First-principles data

When CN3Ti5 [R3] is calculated with r2SCAN meta-GGA, the compression modulus is 233 GPa.

When GaHf5La3S10Se3 [C2/m] is calculated with DFT (PBEsol), the compression modulus is 48 GPa.

We ran r2SCAN meta-GGA on C8Ti12Tl5 [P-6m2] and found that its compression modulus is 149 GPa.

We ran r²SCAN+rVV10 on BaMgTe2 [R-3m] and found that its compression modulus is 40 GPa.

We ran r2SCAN meta-GGA on O2Ti [P-31m] and found that its compression modulus is 216 GPa. In the lab, O2Ti (phase not stated) shows a bulk modulus of 214 GPa (adiabatic).

We ran r²SCAN+rVV10 on AlGaSe3 [Cc] and found that its compression modulus is 37 GPa.

We ran r2SCAN meta-GGA on Ba3HgNb2O9 [P-3m1] and found that its compression modulus is 135 GPa.

When Al3Cu2Sr [P6/mmm] is calculated with r2SCAN meta-GGA, the compression modulus is 83 GPa.

We ran r2SCAN meta-GGA on MoTe [P63/m] and found that its compression modulus is 19 GPa.

When In4S3 [Pnnm] is calculated with r2SCAN meta-GGA, the compression modulus is 30 GPa.

When Cs5F36Ta5TlV [P-1] is calculated with r2SCAN meta-GGA, the compression modulus is 15 GPa.

When Al13Sc5Ti2 [P4/mmm] is calculated with r2SCAN meta-GGA, the compression modulus is 92 GPa.

We ran r2SCAN meta-GGA on AgOPTh [R-3m] and found that its compression modulus is 117 GPa.

When YGe4 [P-3m1] is calculated with r2SCAN meta-GGA, the compression modulus is 74 GPa.

We ran r2SCAN meta-GGA on Ba4CoNbO12Ta2 [R-3m] and found that its compression modulus is 151 GPa.

When Bi4Pb3Pd3 [Cmcm] is calculated with r2SCAN meta-GGA, the compression modulus is 68 GPa.

When Bi2ZnTiMoO9 [Cm] is calculated with r²SCAN+rVV10, the compression modulus is 101 GPa.

When Ca2CdO4Sr [R-3m] is calculated with r2SCAN meta-GGA, the compression modulus is 116 GPa.

When Ba2BiAlO6 [Fm-3m] is calculated with r²SCAN+rVV10, the compression modulus is 151 GPa.

We ran r2SCAN meta-GGA on Ir7Ta [P-6m2] and found that its compression modulus is 362 GPa.

When Al2BeCuHf2 [C2/m] is calculated with r2SCAN meta-GGA, the compression modulus is 132 GPa.

We ran r2SCAN meta-GGA on NdYGe2 [Pmn21] and found that its compression modulus is 82 GPa.

We ran r2SCAN meta-GGA on AuCa4Sb2 [I-42d] and found that its compression modulus is 40 GPa.

When OZn [Cmmm] is calculated with r2SCAN meta-GGA, the compression modulus is 157 GPa. Experimentally, OZn (wurtzite (B4), P63mc) has a bulk modulus of 144 GPa (ultrasonic pulse technique).

When Co3Sb [Cmcm] is calculated with r2SCAN meta-GGA, the compression modulus is 126 GPa.

When Ca16Hf15O48Te [P1] is calculated with r2SCAN meta-GGA, the compression modulus is 159 GPa.

When rutile SnO2 [P42/mnm] is calculated with r2SCAN meta-GGA, the compression modulus is 208 GPa. Measurements on SnO2 (P42/mnm) find a bulk modulus of 205 GPa.

When Ca7GeMn8Nb8O48Y8 [P1] is calculated with r2SCAN meta-GGA, the compression modulus is 152 GPa.

We ran r2SCAN meta-GGA on BaO3Pt [P63cm] and found that its compression modulus is 78 GPa.

We ran r2SCAN meta-GGA on RuSTe [Pbca] and found that its compression modulus is 139 GPa.

When Bi5CsTi3 [P6/mmm] is calculated with r²SCAN+rVV10, the compression modulus is 32 GPa.

We ran r²SCAN+rVV10 on GaH2O4Tl [Cm] and found that its compression modulus is 96 GPa.